LDA run on NiAs-type CuSn, -0.5% uniaxial strain parallel to [0001] finished: density of states within about 0.2 eV of the Fermi level = 0.318 states/eV per atom, mean Fermi velocity = 11.29 10⁵ m/s, energy relative to the unstrained cell = 0.223 meV/atom, uniaxial stress, positive in tension = -0.941 GPa
PBEsol run on tetragonal perovskite AgCsF3, (001) biaxial strain, ε = +3% finished: calculated band gap = 0.00 eV
HSE06@PBE run on SnO2 [C222_1, orthorhombic] finished: calculated smallest direct gap = 3.723 eV [measured: SnO2 (P42/mnm): band gap 3.5 eV (n-type electrode)]
LDA run on Zn4CdS5 [R3m, rhombohedral], +1% uniaxial strain parallel to [0001] finished: hole mass (harmonic mean over directions) = 0.519 m_e
PBEsol run on Fe3Al3Se4O4 [R3m], on the lattice of Fe3Al3S4O4 finished: net magnetic moment = 0.58 μB per atom
HSE06@PBE run on Ga4P3As [Cm, monoclinic] finished: calculated smallest direct gap = 2.201 eV
HSE06 run on HfSi3C4 [P3m1, trigonal], at 3 gigapascals finished: calculated band gap = 1.58 eV
PBE run on RbC8 [Fddd], +1.2% uniaxial strain along [010] finished: energy relative to the unstrained cell = 2.714 meV/atom, uniaxial stress, positive in tension = 6.550 GPa
HSE06@PBE run on GeSi5N8 [I-4, tetragonal], (001) biaxial strain, ε = -0.8% finished: calculated band gap = 5.20 eV
revPBE run on rocksalt HfC [Fm-3m, cubic] finished: Poisson's ratio (Hill average) = 0.194, longitudinal speed of sound in a polycrystal = 6.231 km/s, transverse speed of sound in a polycrystal = 3.839 km/s, elastic Debye temperature = 539.5 K [measured: Poisson's ratio 0.18 (298 K), Debye temperature 553 K (from elastic constants, per gram-atom of alloy)]
CHGNet 0.3.0 (machine-learned potential) run on TaPO5 [C2/c, monoclinic] finished: volume = 13.6 Å³ per atom [measured: TaPO5 (P21/c): volume 14.08 Å³/atom (diffraction)]
PBE run on TaLuO4 [P-4m2, tetragonal] (remark: without LO-TO splitting) finished: highest zone-center phonon frequency = 638 cm⁻¹